First-principles data

Within r2SCAN+rVV10, a neutral Al vacancy defect (Vac_Al) in AlSr3Sb3 (space group Cmce) is found to have a change of the net moment by a vacancy of 0.89 μB. An O vacancy defect (Vac_O) in Al5Lu3O12 (space group Ia-3d) was studied in the study of a defect (r2SCAN, against HSE06's band edges), where its mid-gap formation energy of an O vacancy at the oxygen-poor limit equals 0.55 eV. Within DFT-HSE06, tetragonal InTlSe2 (space group I4/mcm) is found to have a volume of 29.1 Å³/atom. Experiment gives it a volume of 27.90 Å³/atom (diffraction). LuRu3B2 (space group P6/mmm) was studied in DFT-r2SCAN, where its density equals 10.77 g/cm³, its energy above competing phases equals 35 meV/atom, its cohesive energy equals 6.44 eV/atom and its states at Fermi level equals 0.59 per eV per atom. The (0001) surface of YZnSn (space group P63/mmc) was studied in DFT-r2SCAN, where its work function equals 2.16 eV. InAuLa (space group P-62m) was studied in DFT-r2SCAN, where its volume equals 25.4 Å³/atom. Experiment gives it a volume of 24.79 Å³/atom (diffraction). Within r2SCAN+rVV10, without spin-orbit coupling, over all directions, AlAgTeS (space group Cc) is found to have an electron effective mass of 0.19 m_e. SrTe2 (space group I4/mcm) was studied in r2SCANh, where its calculated band gap equals 1.06 eV. Within DFT-r2SCAN, zircon-type VLuO4(310) (space group I4_1/amd) is found to have a surface energy of 0.85 J/m2. Within DFT-r2SCAN, NiLaSi2(150) (space group Cmcm) (no spin) is found to have a surface energy of 1.35 J/m2. Within DFT-r2SCAN, Sc5As3 (space group Pnma) is found to have a shear modulus of 50 GPa and a Young's modulus of 126 GPa. A single silver impurity atom in tetragonal Ta5Si3 was studied in DFT-r2SCAN, where its heat of solution of Ag equals 1.65 eV, its heat of solution of Ag at saturation equals 1.65 eV and its change of volume by one atom of Ag equals 1.0 Å³. Within DFT-r2SCAN, CuSbAs2 (space group I-42d) is found to have a magnetic moment of 0.00 μB/atom. Within DFT-r2SCAN, a Zn interstitial defect (Zn_i) in Al4In2O9 (space group P-3c1) is found to have a voltage for one added Zn atom of -2.63 V, a volume that one added Zn atom takes up of 32.6 Å³ and a change of the cell's net moment with one Zn atom added of 0.00 μB. Within r2SCAN+rVV10, Zn2Ca (space group Imma) is found to have a formation energy of -0.31 eV/atom. As measured, Zn2Ca (Imma) has a formation enthalpy of -22.5 kcal/mol (298 K). orthorhombic perovskite InPrO3 was studied in the study of doping limits (r2SCAN, against HSE06's band edges), where its n-type doping limit below the conduction-band bottom equals 0.21 eV, its p-type doping limit above the valence-band top equals 0.69 eV and its lower doping limit equals 0.21 eV.